Simulation summary

VTiCN (space group P2/m, monoclinic) by PET-OMat-S (machine-learned potential) → frequency of the lowest Γ-point optical mode (negative values denote imaginary frequencies) -62.75 cm^-1
Bi3SbSi2O10 (space group P1, triclinic) by DFT (PBEsol) → volume per atom 14 Å3/atom
Fe2Zn2OTe3 (space group C222, orthorhombic) by HISS (remark: doubtful: it relaxed to a cell whose proportions differ from the given one's by over 8%) → volume per atom 24 Å3/atom
ordered Mg0.5Hg0.5S0.25Se0.75 (space group P3m1, trigonal) by r2SCAN meta-GGA → volume per atom 27 Å3/atom
Hf2CS (space group R-3m, rhombohedral) by DFT-LDA → basal-plane resistivity scaling figure of merit (ρ0λ) 16.55 10⁻¹⁶ Ω m²
Hf3NbCN3 (space group Amm2, orthorhombic) by HISS+SOC → computed bandgap 0.0 eV
MoCu2Al (space group P6_3/mmc, hexagonal) by LDA (VWN) → total magnetic moment per atom 0.0 μB per atom
ordered In0.25Ga0.25Al0.5Sb (space group C2/m, monoclinic) by MACE-MPA-0 (machine-learned potential) → bulk modulus 46 GPa
CuAuIn4 (space group P4/mmm, tetragonal) by mBEEF → density of electronic states g(E) within roughly 0.2 eV on either side of the Fermi level 0.324 states/eV per atom
W2NiAl3 (space group R-3m, rhombohedral), -1.5% uniaxial strain along [0001] by HSE06 hybrid DFT (remark: without LO-TO splitting) → highest-frequency Γ mode without LO–TO splitting 596 cm^-1
YPd (space group Cmcm, orthorhombic) by r²SCAN+SOC → volume per atom 22 Å3/atom
KNbS2 (space group P6_3/mmc, hexagonal) by PET-OMat-S+D3(BJ) (machine-learned potential) → volume per atom 20 Å3/atom [experiment: volume = 19.65 Å³/atom (diffraction)]